Calculated properties

Compound & Space group & Method & Incompressibility [GPa] & experiment \\
\hline
TbPO4 & I41/amd & SCAN, Reuss's bound, as under hydrostatic pressure & 146 & - \\
yttrium chromate(V) & I4₁/amd, #141 & GGA-PBEsol & 137 & bulk modulus 136 GPa (zircon, powder, 300 K, high-pressure XRD) \\
magnesium aluminium oxide spinel & Fd3̄m, #227 & vdW-DF3-opt2 & 188 & bulk modulus 203.1 GPa (spinel, isotropic polycrystalline average) \\
skutterudite PrRu₄P₁₂ & - & rVV10 & 149 & bulk modulus 207 GPa (give or take 12, at room temperature, by x-ray diffraction under pressure, on a powder) \\
L12 LiAl₃ & - & AM05 & 70 & - \\
sillenite Bi₁₂TiO₂₀ & - & revTPSS & 58 & - \\
marcasite-type iron diselenide & - & r2SCAN, Reuss's bound at 300 K & 120 & bulk modulus 121.6 GPa (marcasite-type orthorhombic, single crystal, 300 K, single-crystal X-ray microdiffraction in diamond anvil cell) \\
metallic silver & - & PBEsol, Reuss's bound at 300 K, on the crystal relaxed again in that & 110 & bulk modulus 101 GPa \\
B1 rubidium fluoride & - & vdW-DF-cx & 26 & bulk modulus 26.2 GPa (NaCl structure, 298 K, adiabatic) \\
LiF & Fm-3m & GGA-PBEsol & 72 & bulk modulus 67.1 GPa (rocksalt, 293 K) \\
BaZnF4 & Cmc21 & PBE+D3 & 58 & - \\
lithium strontium hexafluoroaluminate (LiSAF) & - & RPBE & 52 & - \\
bertrandite (Be₄Si₂O₇(OH)₂) & - & HSE06, Reuss's bound, as under hydrostatic pressure & 76 & bulk modulus 70 GPa (bertrandite, single crystal, isothermal, static compression) \\
skutterudite rhodium triarsenide & - & AM05 & 131 & bulk modulus 130 GPa (skutterudite) \\
Cs2 O12 Te1 W3 & P6₃, #173 & rVV10 & 60 & - \\
rock-salt EuTe & Fm-3m & optB88-vdW & 37 & bulk modulus 35.7 GPa (77.6 K) \\